* Pt2SiGe (Pmc21): PET-OMAD-S (machine-learned potential) shear modulus (Hill average) 52.60 GPa, Young's modulus (Hill average) 143.3 GPa, highest zone-centre vibration of the computed cell 379.8 cm⁻¹, energy of mixing from PtSi and PtGe in the Pnma structure 15.57 meV/atom, Poisson's ratio (Hill average) 0.362, longitudinal speed of sound in a polycrystal 4.301 km/s
* In5Ga2As3Bi4 (R3m): PET-MAD-S 1.6 (machine-learned potential) volume 32 Å³/atom
* H₂INaS (Pmma): r2SCAN+SOC calculated smallest direct gap 4.194 eV
* AuFrS (Cmcm): rMS-RPBEl volume 43 Å³/atom
* Al₂InN₅Sc₂ (R3̄m): r2SCAN mean electron effective mass 0.46 m_e
* dicobalt carbide (Pnnm): PBEsol volume 9 Å³/atom; vs measured: volume 9.38 Å³/atom (diffraction)
* RbMgSbI6 (P312), at 8 GPa: HSE06 calculated band gap 2.7 eV
* N₅Nb₄ (I4/m), -1.6% biaxial strain in the (001) plane: HSEsol density of states within about 0.2 eV of the Fermi level 0.137 states/eV per atom, energy relative to the unstrained cell 12.70 meV/atom, mean in-plane stress, positive in tension -12.25 GPa
* alpha-CdSO4 (Pmn21), at 8 GPa: r2SCAN elastic Debye temperature 397.4 K
* TaMnS4 (P2/m): r2SCAN+rVV10 net magnetic moment 0.6 μB/atom
* Ag₂AlCu (Imm2): WC (remark: doubtful: it includes the strain energy of another functional's geometry) formation energy -0.1 eV/atom
* Al₂As₃B₄P₃ (Cm): r2SCAN formation energy -0.2 eV/atom
* indium niobate (Pnc2), -2.4% biaxial strain in the (001) plane: rMS-RPBEl volume 12 Å³/atom; vs measured: unstrained InNbO4 (P2/c): volume 11.96 Å³/atom (diffraction)
* C11b PdTi₂, -1.5% uniaxial strain along [100]: HSE06 (remark: without LO-TO splitting) highest zone-center phonon frequency 331 cm-1
* Ca3GaO (Pm-3m): r2SCAN density of states within about 0.4 eV of the Fermi level 0.529 states/eV per atom, highest zone-centre vibration of the computed cell 350.6 cm⁻¹
* AuCu (Pm-3m): HSE06 density of states within about 0.2 eV of the Fermi level 0.240 states/eV per atom, mean Fermi velocity 15.03 10⁵ m/s
* post-perovskite calcium ruthenium trioxide: MGGAC (remark: doubtful: a missing or small moment may come from starting with too little spin, or none) density of states within about 0.4 eV of the Fermi level 0.591 states/eV per atom
* AgS₃ScSn (Cmc2₁): r2SCAN formation energy -1.1 eV/atom
* PSnW₂ (P4mm): HSEsol bulk modulus 193 GPa
* Cs₃RbS₂ (P4̄m2), at 0.5 GPa: MACE-MPA-0 (machine-learned potential) volume 44 Å³/atom
* Ga₂LaMgNi₂ (P3̄m1), at 3 GPa: r2SCAN calculated band gap 0.0 eV
* LiNa₂Pb (F4̄3m): PBEsol elastic constant C44 16.46 GPa, Poisson's ratio (Hill average) 0.303
* Co₄Ir₃Ni (C222): LDA net magnetic moment 0.6 μB/atom
* BiHMgRa (P3m1): PBEsol mean electron effective mass 0.23 m_e
* C₅CrSi₃Ti (P3m1): LDA net magnetic moment 0.2 μB/atom
* CoFBr (P21/m): HISS net magnetic moment 1.0 μB/atom
* SbSc₃Se₂ (Immm), at 0.5 GPa: HSE06 calculated band gap 0.0 eV
* Pt₃S₅Te (Cm), +3% uniaxial strain along [010], other dimensions held: r2SCAN+D3(BJ) density of states within about 0.2 eV of the Fermi level 0.075 states/eV per atom, energy relative to the unstrained cell 10.50 meV/atom, uniaxial stress, positive in tension 5.560 GPa
* KRbIn2As2O (Cm), +2.25% shear strain between [010] and [100]: r2SCANh calculated band gap 1.7 eV
* AlIn₃PSb₃ (Amm2): HSE06 volume 31 Å³/atom
* NiNbP2 (P63/mmc): HSE06 formation energy -0.9 eV/atom
* Al₂AsInSb₂ (P3m1): PET-MAD-S 1.6 (machine-learned potential) lowest optical phonon at the zone centre (negative if imaginary) 39.05 cm⁻¹